Computed values

Q: What does PBE give for V3Cr2C2H4 (I4/mmm) (no spin)?
A: The volume is 7.7 Å³/atom.

Task: estimate the r2SCAN+rVV10 result for Li3SbS4 (Pmn21).
Answer: volume 21.5 Å³/atom

Q: What does r²SCAN give for hexagonal SrNb₃O₆ (P6₃22, no. 182)?
A: The volume is 14.3 Å³/atom.

Task: estimate the HSE06+D3 result for Mg(HSO4)2 (C2/c).
Answer: volume 12.1 Å³/atom

Task: estimate the r²SCAN result for ZrNTe (R-3m).
Answer: volume 21.4 Å³/atom

Q: What does PBE give for Na3Te (Pm-3m)?
A: The volume is 28.8 Å³/atom.

Q: What does r²SCAN give for tetragonal Lu₂RhAu₃In₂ (P-4m2, no. 115)?
A: The volume is 19.5 Å³/atom.

Q: What does r2SCAN+rVV10 give for orthorhombic Tl₂Hg₃S₄ (Ibam, no. 72)?
A: The volume is 25.8 Å³/atom.
As measured, Tl2Hg3S4 (C2/c) has a volume of 25.07 Å³/atom (293 K, diffraction).

Q: What does r²SCAN give for rhombohedral TbRhPd₃Cd₃ (R-3m, no. 166)?
A: The volume is 17.6 Å³/atom.

Q: What does r²SCAN give for rhombohedral CaFe₂Cr₃O₈ (R-3m, no. 166)?
A: The volume is 10.9 Å³/atom.

Q: What does r2SCAN+rVV10 give for orthorhombic Ca₅Ga₂As₆ (Pbam, no. 55)?
A: The volume is 23.6 Å³/atom.
As measured, it has a volume of 23.90 Å³/atom (diffraction).

Task: estimate the r2SCAN+U+rVV10 result for beta-LFP.
Answer: volume 10.0 Å³/atom
As measured, LiFePO4 (Pnma) has a volume of 10.41 Å³/atom (diffraction).

Q: What does r2SCAN+U give for rhombohedral Ba₂Ni₃Te₂O₁₂ (R3, no. 146)?
A: The volume is 14.5 Å³/atom.

Q: What does r²SCAN give for perovskite NdCuO₃ (Pnma, no. 62)?
A: The volume is 11.3 Å³/atom.

Task: estimate the r2SCAN+rVV10 result for orthorhombic SrHgSe₂ (Pnma, no. 62).
Answer: volume 28.5 Å³/atom

Q: What does HSE06 give for monoclinic FePdOCl₃ (P2₁/m, no. 11)?
A: The volume is 23.4 Å³/atom.